B2 TlMg, +1.5% biaxial strain in the (001) plane by PET-MAD-S 1.6 (machine-learned potential) (remark: without LO-TO splitting) => highest phonon wavenumber at q = 0 (without LO–TO splitting) 147 cm-1
PbO, free-standing 2D crystal, +1.5% biaxial strain in its plane by GGA-PBEsol => mean NN distance 2.227 Å, geometric thickness (center to center of the outermost atoms) 2.681 Å, smallest first-neighbour distance of lead 2.227 Å, maximum distance from Pb to its first-shell neighbors 2.490 Å
Co3NiB2 (Fmm2), -0.75% uniaxial strain along [010] by GGA-PBE => V/N 8.7 A^3/atom
LaAlPb (I41md) by rev-vdW-DF2 => ΔH_f -0.37 eV/atom
orthorhombic ordered Ti0.25Zr0.75O2 (Pmm2, no. 25) by SevenNet-l3i5 (machine-learned potential) => V/N 11.5 A^3/atom
tetragonal CrBaSb2 (I4/mmm, no. 139) by GGA-PBE => lattice parameter a 4.400 Å, c-axis lattice parameter 25.00 Å, crystallographic density D_x 5.940 g/cm³, mean NN distance 3.039 Å, smallest first-neighbour distance of antimony 2.749 Å, maximum distance from Sb to its first-shell neighbors 3.111 Å
monoclinic Sn4Cu3Au (P2/m, no. 10), +1.5% uniaxial strain along [100] by vdW-DF-cx (remark: doubtful: the k-mesh, or the interpolation on it, may be too coarse) => DOS within ~0.2 eV of E_F 0.336 states/eV per atom
trigonal Zn2MgTe3 (P3m1, no. 156) by GGA-PBEsol (remark: without LO-TO splitting) => highest phonon wavenumber at q = 0 (without LO–TO splitting) 276 cm-1
orthorhombic ordered Si0.5Ge0.5 (Pmna, no. 53), -3% biaxial strain in the (001) plane, other dimensions held by r²SCAN (remark: without LO-TO splitting) => highest phonon wavenumber at q = 0 (without LO–TO splitting) 533 cm-1 [lab value: Si0.5Ge0.5 (diamond-type random alloy, Fd-3m): highest zone-centre phonon = 490 cm⁻¹ (film, 300 K, Raman scattering)]
wurtzite CdSe, -0.75% biaxial strain in the (0001) plane by GGA-PBE => strain energy 0.796 meV atom⁻¹, mean in-plane stress (negative in compression) -0.581 GPa
tetragonal ZrPbO3 (P4mm, no. 99), +1.5% biaxial strain in the (100) plane by PW91 => V/N 15.2 A^3/atom [lab value: unstrained ZrPbO3 (Pbam): volume = 14.27 Å³/atom (100 K, diffraction)]
monoclinic ordered MgS0.75Te0.25 (Cm, no. 8), at 4 GPa by GGA-PBE => lattice parameter a 14.78 Å, cell parameter along the b axis 4.118 Å, c-axis lattice parameter 7.027 Å, crystallographic density D_x 2.806 g/cm³, mean NN distance 2.454 Å, average distance from the Mg site to its 4 nearest neighbors 2.498 Å
GeSiCSn (R3m), +1.5% shear strain between [1-100] and [11-20] by GGA-PBEsol => mean NN distance 2.091 Å, smallest first-neighbour distance of silicon 1.889 Å, maximum distance from Si to its first-shell neighbors 1.889 Å
Sr2TiCrTe6 (P-3m1) by GGA-PBEsol => V/N 28.9 A^3/atom
trigonal Al3AsSb2 (P3m1, no. 156), -2% biaxial strain in the (10-10) plane by PET-OMAD-S (machine-learned potential) => min. optical phonon freq. at Γ (imag. as negative) 41.22 cm-1
orthorhombic GeHf2O6 (C222, no. 21), +1% biaxial strain in the (100) plane by GGA-PBE => lattice parameter a 5.956 Å, cell parameter along the b axis 10.22 Å, c-axis lattice parameter 6.597 Å, crystallographic density D_x 4.345 g/cm³, mean NN distance 1.842 Å, smallest first-neighbour distance of germanium 1.760 Å
tetragonal Y2Si3As4O3 (P-421m, no. 113) by SevenNet-0 (machine-learned potential) => compression modulus 57 GPa
orthorhombic ordered W0.5Mo0.5N (Pmm2, no. 25), -1.5% uniaxial strain along [100] by r²SCAN => V/N 10.1 A^3/atom
K2Zn3N2Te (P6/mmm) by DFT-LDA => lattice parameter a 6.154 Å, crystallographic density D_x 3.766 g/cm³, mean NN distance 2.277 Å, smallest first-neighbour distance of tellurium 3.553 Å, maximum distance from Te to its first-shell neighbors 3.553 Å
trigonal CdS (P3221, no. 154), on the lattice of HgS by rev-vdW-DF2 => mean NN distance 2.625 Å, average distance from the Cd site to its 2 nearest neighbors 2.625 Å
monoclinic ordered Sn0.5Ge2.5N4 (Pm, no. 6), -1.2% biaxial strain in the (001) plane by r²SCAN => maximum distance from Sn to its first-shell neighbors 2.024 Å, out-of-plane strain normal to (001) 0.902 %
tetragonal CdSnS2 (P4/mmm, no. 123), +3% uniaxial strain along [100], other dimensions held by r²SCAN (remark: without LO-TO splitting) => highest phonon wavenumber at q = 0 (without LO–TO splitting) 188 cm-1
SnCdSeTe (Pmn21) by HSE06@PBE => calculated band gap 0.54 eV
cubic PbSi (F-43m, no. 216) by PET-OMat-S (machine-learned potential) (remark: without LO-TO splitting) => highest phonon wavenumber at q = 0 (without LO–TO splitting) 274 cm-1
cubic Fe3Si (Fm-3m, no. 225) by r²SCAN (remark: doubtful; without LO-TO splitting) => highest phonon wavenumber at q = 0 (without LO–TO splitting) 347 cm-1
GaSe, free-standing 2D crystal by GGA-PBE => lattice parameter a 3.820 Å, mean NN distance 2.489 Å, geometric thickness (center to center of the outermost atoms) 4.836 Å
sulvanite-type TaCu3Se4 (P-43m, no. 215), +1.6% uniaxial strain along [111] by PET-OMat-S (machine-learned potential) => V/N 23.5 A^3/atom
cubic In2Ba6NF (Fm-3m, no. 225), -1.2% uniaxial strain along [001] by GGA-PBEsol => calculated band gap 0.00 eV
tetragonal ZrNbO4 (P-4m2, no. 115), -1% biaxial strain in the (110) plane by GGA-PBE => out-of-plane strain normal to (110) 0.559 %
orthorhombic WHfO4 (Pmmm, no. 47) by PET-OMAD-S (machine-learned potential) => arithmetic mean of the Voigt and Reuss shear moduli 69.61 GPa, Hill-averaged Young's modulus 190.7 GPa, Poisson's ratio from the Hill-averaged bulk and shear moduli 0.370, longitudinal wave speed c_L in a polycrystal 5.803 km s⁻¹, transverse sound velocity v_t of the polycrystalline aggregate 2.637 km s⁻¹, elastic Debye temperature θ_D 388.9 K
orthorhombic Nb2Ta (Fmmm, no. 69), -2.4% biaxial strain in the (001) plane, other dimensions held by GGA-PBE => DOS within ~0.2 eV of E_F 1.401 states/eV per atom, average band velocity magnitude at E_F 4.787 10⁵ m/s, strain energy 27.44 meV atom⁻¹, mean in-plane stress (negative in compression) -10.41 GPa
hexagonal Na2Te (P63/mmc, no. 194) by PET-OMat-S (machine-learned potential) => V/N 28.4 A^3/atom [lab value: Na2Te (Fm-3m): volume = 32.42 Å³/atom (diffraction)]